Computed values

AlBSF4 [P21/c]; r²SCAN+rVV10; mean atomic volume 12 A^3/atom
IrAu3OF4 [P-3]; r2SCAN meta-GGA; mean atomic volume 15 A^3/atom
Ge2NbO6 [C2/m]; r2SCAN meta-GGA; mean atomic volume 10 A^3/atom
WHfO5 [P-1]; r²SCAN+rVV10; mean atomic volume 12 A^3/atom
PbFeO4B [Pnma]; r²SCAN+U+rVV10; mean atomic volume 12 A^3/atom [lab value: volume 12.43 Å³/atom (diffraction)]
VAg2LiO4 [Pmn21]; r2SCAN meta-GGA; mean atomic volume 13 A^3/atom
HfGaSbO6 [Pnc2]; r²SCAN+rVV10; mean atomic volume 11 A^3/atom
LaSr2O3 [P-3m1]; r2SCAN meta-GGA; mean atomic volume 17 A^3/atom
NiPtS2 [C2/m]; r²SCAN+rVV10; mean atomic volume 16 A^3/atom
Ni4Si3 [Pnma], no spin; r2SCAN meta-GGA; mean atomic volume 11 A^3/atom
IrRuO3 [P21/c]; r2SCAN meta-GGA; mean atomic volume 11 A^3/atom
Ta2RuO7 [C2/c]; r²SCAN+rVV10; mean atomic volume 11 A^3/atom
GeTcO4 [Cmmm]; r²SCANh; mean atomic volume 10 A^3/atom
ScAuO [P4/nmm]; r²SCAN+rVV10; mean atomic volume 15 A^3/atom
TiNbMn4SnSb [P4/mmm]; r2SCAN meta-GGA; mean atomic volume 16 A^3/atom
MgCo2Si4O10F2 [P-1]; r²SCAN+U+rVV10; mean atomic volume 12 A^3/atom
Hf2Cu2O5 [P1]; r2SCAN meta-GGA; mean atomic volume 13 A^3/atom
Lu3O4 [P-1]; r2SCAN meta-GGA; mean atomic volume 15 A^3/atom
WTaAlO7 [P21]; r²SCAN+rVV10; mean atomic volume 11 A^3/atom
BeCo2Hf [Fm-3m]; r2SCAN meta-GGA; mean atomic volume 12 A^3/atom
CoCr2Sc [R3m]; r2SCAN meta-GGA; mean atomic volume 14 A^3/atom
ZnMn2As2 [P42/nmc]; r2SCAN meta-GGA; mean atomic volume 20 A^3/atom [lab value: ZnMn2As2 (P-3m1): volume 19.13 Å³/atom (diffraction)]
Sc2CaSi2 [P2/c]; r2SCAN meta-GGA; mean atomic volume 22 A^3/atom
Ga2PtSiS6 [C2/m]; r²SCAN+rVV10; mean atomic volume 20 A^3/atom
In2AuZr2 [I41/amd]; r2SCAN meta-GGA; mean atomic volume 23 A^3/atom
Pr2B4O8ICl [P-1]; r²SCAN+rVV10; mean atomic volume 14 A^3/atom
In2Ge3N4 [C2/m]; r2SCAN meta-GGA; mean atomic volume 16 A^3/atom
VCu2Zn [I4/mmm]; r2SCAN meta-GGA; mean atomic volume 13 A^3/atom
Be15Si2P10 [Imm2]; r2SCAN meta-GGA; mean atomic volume 14 A^3/atom
Rh2FeTm [Fm-3m]; r2SCAN meta-GGA; mean atomic volume 16 A^3/atom
CoNbY [P-62m]; r2SCAN meta-GGA; mean atomic volume 19 A^3/atom
FeSbTe [P21/c]; r2SCAN meta-GGA; mean atomic volume 20 A^3/atom